{"compound": "Sn3HfS8", "space_group": "P2/m, No. 10", "system": "As dopant on a S site (AsS) (site 2 of 4), with 12.5% arsenic", "method": "HSE06", "remark": "doubtful", "net magnetic moment of the simulation cell (spin only) [μB]": 0.333, "highest spin moment of any atom [μB]": 0.118}
{"compound": "CrVP2Se8", "space_group": "C2, No. 5", "system": "sheet, number of layers: 1", "method": "rVV10", "energy of cleavage [J/m^2]": 0.4}
{"compound": "GeSi3O8", "space_group": "Cmmm", "system": "(010) surface, 9.1 Å film", "method": "PBE", "γ_surf [J/m^2]": 1.0}
{"compound": "InSc2N3", "space_group": "C2/m, No. 12", "system": "neutral vacancy on the In sublattice (VIn), 24 atoms per supercell", "method": "PBE", "average outward relaxation of the first-neighbor shell around the defect [Å]": 0.095, "largest host-atom relaxation distance [Å]": 0.111}
{"compound": "4H-carborundum", "system": "(10-10) facet, 8.0 Å thick hydrogen-passivated film", "method": "PBEsol", "E_vac − E_CBM [eV]": 2.4}
{"compound": "AlInCTe", "space_group": "R3m, No. 160", "system": "As dopant on a Te site (AsTe), with 14.3% arsenic", "method": "PBEsol", "calculated largest Eg near the Fermi energy [eV]": 0.568, "calculated energy gap between occupied and unoccupied states [eV]": 0.000}
{"compound": "ReWSe4", "space_group": "P-1, No. 2", "system": "sheet, 2-layer-thick film", "method": "PBE+D3(BJ)", "remark": "doubtful: the cells may differ in a second way, such as a distortion that only some of them made, so their differences needn't come from the stated change", "vacuum work function [eV]": 4.7}
{"compound": "manganese bismuthide", "space_group": "P63/mmc, No. 194", "method": "PBE", "lattice constant a [Å]": 4.303, "c-axis lattice parameter [Å]": 5.738, "ρ_calc [g cm⁻³]": 9.526, "average nearest-neighbor distance [Å]": 2.869, "shortest nearest-neighbor distance [Å]": 2.869, "measured": "a = 4.27, c = 6.15 Å (NiAs type), density = 9040 kg/m³, or 9.04 g/cm³ (NiAs type)"}
{"compound": "Cu2RbCsO4", "space_group": "Amm2, No. 38", "method": "SevenNet-0 (machine-learned potential)", "formation enthalpy [eV/atom]": -1.0}
{"compound": "tungsten silicide", "system": "(001) film, ~12 Å thick, outermost Si replaced by As", "method": "PW91", "vacuum work function [eV]": 5.0}
{"compound": "cotunnite-type calcium dihydride", "space_group": "Pnma, No. 62", "method": "PET-OMat-S (machine-learned potential)", "cell volume per atom [Å^3/atom]": 12, "measured": "volume = 12.23 Å³/atom (293 K, diffraction)"}
{"compound": "Tl2O", "system": "N substituting for O in a sheet, 1 in 12", "method": "PBEsol", "net magnetic moment of the simulation cell (spin only) [μB]": 1, "highest spin moment of any atom [μB]": 0.470}
{"compound": "ordered Sc0.75Al0.25N", "space_group": "P-43m, No. 215", "system": "neutral vacancy on the N sublattice (VN), 32 atoms per supercell", "method": "revTPSS", "remark": "doubtful", "net magnetic moment of the simulation cell (spin only) [μB]": 0.398, "highest spin moment of any atom [μB]": 0.037}
{"compound": "GaAl5Te3Se3", "system": "sheet", "method": "LDA", "remark": "doubtful", "E_vac − E_VBM [eV]": 5.6}
{"compound": "ilmenite zinc tin trioxide", "method": "PBE0@PBE", "calculated electronic band gap [eV]": 4.0, "measured": "band gap = 3.7 eV (powder, optical absorption)"}
{"compound": "Pd2SrGe2", "space_group": "I4/mmm, No. 139", "system": "La dopant on a Sr site (LaSr), sublattice concentration 1/5", "method": "SCAN", "remark": "doubtful: it includes the strain energy of another functional's geometry", "energy of substitution [eV]": -0.7}
{"compound": "HfTaS3Se", "space_group": "P3m1", "system": "Nb substituting for Hf, 1 in 4", "method": "LDA", "remark": "doubtful: it includes the strain energy of another functional's geometry", "energy of substitution [eV]": 1.6}
{"compound": "t-zirconium(IV) oxide", "system": "(100) facet, 3.6 Å thick", "method": "PET-OMat-S (machine-learned potential)", "γ_surf [J/m^2]": 0.8, "measured": "ZrO2 (tetragonal, P42/nmc): mean surface energy = 0.9 J/m² (powder, nanostructure, surface enthalpy, nanocrystalline, area from XRD crystallite size, oxide melt solution calorimetry)"}
{"compound": "rock-salt lead monotelluride", "space_group": "Fm-3m, No. 225", "system": "(001) facet, 12.9 Å thick", "method": "SCAN", "E_vac − E_VBM [eV]": 4.6, "measured": "PbTe (Fm-3m): ionisation energy = 4.9 eV (photoemission threshold)"}
{"compound": "NiFeB2", "space_group": "Amm2, No. 38", "system": "(010) facet, 8.6 Å thick", "method": "PBEsol", "average nearest-neighbor distance [Å]": 1.926, "z_max − z_min of the slab's atomic positions [Å]": 7.084, "shortest nearest-neighbor distance [Å]": 1.747}
{"compound": "NaI", "space_group": "Fm-3m", "system": "neutral I interstitial, 32-atom cell", "method": "HSE06@PBE", "calculated largest Eg near the Fermi energy [eV]": 2.255, "calculated energy gap between occupied and unoccupied states [eV]": 1.151, "net magnetic moment of the simulation cell (spin only) [μB]": 1, "highest spin moment of any atom [μB]": 0.218, "measured": "undoped NaI (Fm-3m): band gap = 5.9 eV (at an uncertain temperature)"}
{"compound": "W3Nb", "space_group": "Cmmm, No. 65", "method": "PBEsol", "remark": "without LO-TO splitting", "highest optical phonon frequency at Γ [cm-1]": 231}
{"compound": "Si6C5Sn", "space_group": "Pmm2, No. 25", "method": "r²SCAN", "cell length b [Å]": 10.38, "c-axis lattice parameter [Å]": 4.549, "ρ_calc [g cm⁻³]": 3.957, "average nearest-neighbor distance [Å]": 1.960, "avg. distance from Sn to its 4 NNs [Å]": 2.568}
{"compound": "Al4NiCo2Pt", "space_group": "P4/mmm, No. 123", "method": "revPBE", "calculated electronic band gap [eV]": 0.0}
{"compound": "Ag2Tl2AsCl", "space_group": "Pmn21", "method": "SevenNet-0 (machine-learned potential)", "lowest zone-center optical phonon frequency (negative if imaginary) [cm-1]": 12.07}
{"compound": "AlRh3", "space_group": "P63/mmc, No. 194", "system": "(0001) facet, 8.6 Å thick", "method": "LDA", "DOS near EF (about ±0.2 eV) [states/eV per atom]": 1.248}
{"compound": "Al2Ni3", "space_group": "P4/mmm, No. 123", "system": "Cu dopant on a Ni site (CuNi) (next to 4 Al and 10 Ni), sublattice concentration 1/24", "method": "PBEsol", "lattice constant a [Å]": 2.873, "c-axis lattice parameter [Å]": 13.89, "mean dopant-site bond length (CN = 14) [Å]": 2.608, "relative change in mean atomic volume [%]": 0.274}
{"compound": "NbTaScYO8", "space_group": "P2, No. 3", "method": "PBE", "calculated electronic band gap [eV]": 3.7}
{"compound": "MoSSe", "space_group": "R3m, No. 160", "system": "P dopant on a S site (PS), at a (0001) biaxial strain of -3% (ordered structure's axes), site fraction 1/12", "method": "PBE+D3(BJ)", "energy of substitution [eV]": 1.8}
{"compound": "PbSi2Ge3", "space_group": "P3m1, No. 156", "system": "(11-20) facet, 4.1 Å thick", "method": "PBE", "DOS near EF (about ±0.2 eV) [states/eV per atom]": 0.498}
{"compound": "Sn2PbSi", "space_group": "Pmm2", "system": "In substituting for Sn (next to 2 Pb and 2 Sn), 25% In", "method": "PBEsol", "DOS near EF (about ±0.4 eV) [states/eV per atom]": 0.266}
{"compound": "hexagonal lanthanum sesquioxide", "space_group": "P-3m1, No. 164", "system": "(0001) facet, 12.4 Å thick", "method": "LDA", "remark": "doubtful: it includes the strain energy of another functional's geometry", "γ_surf [J/m^2]": 1.0}